How well do first-principles methods describe theta-CuAl2 (I4/mcm)?

Bulk modulus. Calculations give 91.3 GPa with PET-OMAD, Reuss's bound at 300 K, on a structure that the potential relaxed and DFT didn't, 112 GPa with PBE+D3, 117 GPa with r2SCAN+rVV10, 116 GPa with HSE06+D3, 115 GPa with r²SCAN, 108.7 GPa with GGA-PBEsol, 100 GPa with GGA-PBE, 116 GPa with DFT-LDA, 100 GPa with vdW-DF3-opt2, 97.3 GPa with BEEF-vdW, 106 GPa with PET-MAD, Reuss's bound at 300 K, on a structure that the potential relaxed and DFT didn't, 115 GPa with r2SCAN0, 103 GPa with HSE and 97.7 GPa with rVV10. Measurements give 117 GPa (powder, equation of state fit) and 113.4 GPa (4.2 K, ultrasonic pulse-echo).

Formation energy. Calculations give -0.167 eV/atom with optB88-vdW, -0.131 eV/atom with BEEF-vdW, -0.176 eV/atom with GGA-PBEsol, -0.149 eV/atom with HSE, -0.141 eV/atom with PET-OMat-S (machine-learned potential), -0.154 eV/atom with r2SCAN+D4, -0.134 eV/atom with HSE06+D3, -0.158 eV/atom with PBE0, -0.163 eV/atom with optB86b-vdW, -0.153 eV/atom with r2SCAN+rVV10, -0.193 eV/atom with DFT-LDA, -0.205 eV/atom with rMS-RPBEl, -0.16 eV/atom with r²SCAN and -0.163 eV/atom with GGA-PBE. Experiment gives -9.75 kcal/mol, or -0.141 eV/atom (formation enthalpy, 298 K) and -40.2 kJ/mol, or -0.139 eV/atom (formation enthalpy, θ).

Thermal expansion at 300 K. Calculations give 14.7 10⁻⁶/K with r²SCAN, 18.18 10⁻⁶/K with PET-OMAD-S (machine-learned potential) and 14.8 10⁻⁶/K with GGA-PBEsol. Experiment gives 16.1 10⁻⁶/K.

Volume. Calculations give 14.4 Å³/atom with r2SCAN+SOC, 15.06 Å³/atom with PW91, 14.91 Å³/atom with GGA-PBE, 15.77 Å³/atom with vdW-DF, 14.22 Å³/atom with r2SCAN+D4, 14.69 Å³/atom with PBE0, 14.73 Å³/atom with vdW-DF3-opt2, 14.76 Å³/atom with HSE, 14.97 Å³/atom with optB88-vdW, 14.87 Å³/atom with PET-OMat-S (machine-learned potential), 14.04 Å³/atom with DFT-LDA, 14.4 Å³/atom with r²SCAN, 14.12 Å³/atom with r2SCAN+D3(BJ) and 14.73 Å³/atom with rMS-RPBEl. In the lab it is 14.96 Å³/atom (diffraction).

Poisson's ratio. Calculations give 0.33 with r²SCAN, 0.33 with RPBE, 0.326 with DFT-LDA, 0.317 with revTPSS, 0.348 with HSE, 0.331 with optB88-vdW, 0.324 with GGA-PBEsol, 0.321 with revPBE+D3, 0.33 with r2SCAN+rVV10, 0.329 with r2SCAN+D3, 0.329 with BEEF-vdW, 0.329 with GGA-PBE, 0.332 with rVV10 and 0.345 with HSEsol. Experiment gives 0.34.

Resistivity at 300 K. Calculations give 5.58 μΩ cm with r²SCAN, 5.093 μΩ cm with GGA-PBEsol and 5.58 μΩ cm with phonons alone in r2SCAN, at 300 K. Experiment gives 8 μΩ cm (body-centered tetragonal), 6.5 μΩ cm (295 K) and 6 μΩ cm.